DFT results

Within our DFT code (r2SCAN), (Nb, O) co-doped MoS2–5% WS2 (10^20.6 cm⁻³ Nb, 10^16.3 cm⁻³ O) annealed at 675 °C after growth at 1100 °C in 10^−4 bar of hydrogen at anion share 0.75 (remark: hydrogen from H2 or its compound with the anion, whichever gives it the lower chemical potential; in holes, at the solubility limit) is found to have a log10 of the doping limit in cm⁻³ of 20.85. Within our DFT code (PBE, 216 sites), the negatively charged NV center in diamond with back-site germanium at a strain of (−1.4%, +0.6%, −1%) is found to have a zero-field splitting parameter D of 2169 MHz, an isotropic ¹³C hyperfine coupling constant A_iso at C1 of 167 MHz and a dipolar hf parameter b (¹³C, C1) of 25.8 MHz. A (110) slab of tetragonal Mo2AlB2 (space group P4/mbm) was studied in RPBE (remark: on the Mo side of (110), nearest to B and Mo), where its dissociative chemisorption energy of N2 with fragments on neighbouring sites at the RPBE level equals -1.96 eV. NiAs-type magnesium telluride (start: r²SCAN) was studied in GW (G0W0 from r2SCAN), where its computed E_gap equals 2.08 eV. In experiments on MgTe (F-43m), the band gap is 3.67 eV (2 K). C-doped cubic BN (10^17.1 cm⁻³ C) grown at 1000 °C with an anion share of 0.1 was studied in VASP (PBEsol with hybrid band edges), where its acceptor level measured from the valence-band edge equals 1.24 eV. Within r2SCAN+rVV10, a (211) slab of tetragonal La2IrSn (space group I4/mmm) (remark: perhaps lowered by a distortion) is found to have a specific surface energy of 0.30 J/m^2. Within r2SCAN, orthorhombic CsYZnSe3 (space group Cmcm) is found to have a m_h* along the lightest direction of 0.29 m0, a hole effective mass in the heaviest direction of 5.91 m0, a hole DOS mass of 1.28 m0, a VB1–VB2 splitting at the VBM of 0.13 eV, a minimum splitting between the top two valence bands near the VBM of 0.06 eV and an abs(E_v↑ − E_v↓) of 0.00 eV. The (0001) surface of TlSbO3 (space group R-3) was studied in r2SCAN+rVV10, where its electron affinity (semilocal DFT) equals 2.66 eV and its VBM depth below vacuum (semi-local functional) equals 5.39 eV. Si(111) with mixed H/I/OCH3 termination (1/3 ML each) under −1.5% strain was studied in our DFT code (LDA), where its ΔE_graft equals -0.468 eV per site, its ionization potential equals 4.54 eV and its electron affinity χ_s equals 4.20 eV. Within PBE, a (0001) slab of hexagonal CsTa3Se6 (space group P-62m) is found to have a work function φ of 1.85 eV. the BPO4 cancrinite framework at a temperature of 300 K and a pressure of 2.5 bar was studied in PBE-D3(BJ), where its framework energy above the quartz analogue equals 1.44 kJ/mol per T. A (0001) slab of rhombohedral Bi2GeTe4 (space group R-3m) was studied in r2SCAN, where its specific surface energy equals 0.04 J/m^2. Ca2GdNbO6 (space group P21) was studied in r2SCAN, where its net magnetic moment μ equals 0.00 μB/atom. cubic ZrCu2Zn (space group Fm-3m) was studied in r2SCAN+rVV10, where its density equals 8.15 g/cm^3, its energy above the lowest-energy combination of other phases equals -18 meV atom⁻¹, its cohesive energy (E_coh) equals 4.23 eV/atom and its total DOS at the Fermi energy equals 0.30 per eV per atom. Within r2SCAN+rVV10, a (010) slab of orthorhombic CsSiN2H (space group Cmce) is found to have a specific surface energy of 0.18 J/m^2. Within r2SCAN, orthorhombic Sc2Hf (space group Cmcm) is found to have a ΔH_f of 0.04 eV/atom. Within r2SCAN, a (10-13) slab of hexagonal AcPdGe (space group P6_3/mmc) is found to have a work function φ of 3.16 eV. Within VASP (PBEsol), a crystal of WS2 grown under hydrogen at 10^0 bar, anion share 0.75 and a temperature of 1100 °C, with tantalum doping of 10^20.7 per cm³ (remark: hydrogen from H2 or its compound with the anion, whichever gives it the lower chemical potential; in holes, at the solubility limit) is found to have a log10 of the doping limit in cm⁻³ of 20.97. Within r2SCAN, a (001) slab of tetragonal LaNi2Ge2 (space group I4/mmm) (no spin) is found to have a specific surface energy of 1.30 J/m^2. monoclinic Y2HgSe4 (space group P2/c) was studied in r2SCAN+rVV10, where its ΔH_f equals -1.61 eV/atom. LiTm2AsS2 (space group P-3m1) was studied in HSE06, where its ΔH_f equals -1.92 eV/atom. A scandium atom occupying a hafnium lattice site (Sc_Hf) in hexagonal Hf2N2S (space group P6_3/mmc) was studied in the study of a defect (r2SCAN, against HSE06's band edges), where its mid-gap defect formation energy in the most favourable chemical-potential limit equals 0.67 eV. Within r2SCAN, tetragonal BaRh2Si2 (space group I4/mmm) is found to have a net magnetic moment μ of 0.00 μB/atom. Within optB86b-vdW, monoclinic CsRbLi2O2 (space group C2/m) is found to have a ΔH_f of -1.54 eV/atom. PbFCl-type yttrium oxychloride was studied in r2SCAN+D4, where its density equals 4.64 g/cm^3. Within r2SCAN+rVV10, half-Heusler titanium nickel tin is found to have a density of 7.33 g/cm^3, an energy above the lowest-energy combination of other phases of -134 meV atom⁻¹ and a cohesive energy (E_coh) of 5.03 eV/atom. In experiments on it, the density is 7.14 g/cm³ (AgAsMg type, powder, X-ray density). A (010) slab of orthorhombic NaBOTe (space group Cmc2_1) was studied in r2SCAN+rVV10, where its ionization potential (IP) equals 4.47 eV. The (01-12) surface of LiBaPt2Al2 (space group P-3m1) was studied in r2SCAN+rVV10, where its work function φ equals 3.46 eV. Within PBE, a surface with F–Si(O)–CH2–Si–F dimers under +2% applied strain is found to have a strain and steric energy penalty of 0.77 eV per dimer and an ionization energy (IE) of 5.37 eV. Within r2SCAN+rVV10, trigonal Li4Lu5Po8Te2 (space group P-3m1) is found to have a ΔH_f of -1.16 eV/atom. Within r2SCAN, tetragonal LaIrSi (space group P4/nmm) is found to have a net magnetic moment μ of 0.00 μB/atom. Within r2SCAN, cubic MgAl6SiC4O4 (space group F-43m) is found to have a density of 3.05 g/cm^3, an energy above the lowest-energy combination of other phases of 69 meV atom⁻¹ and a cohesive energy (E_coh) of 5.85 eV/atom.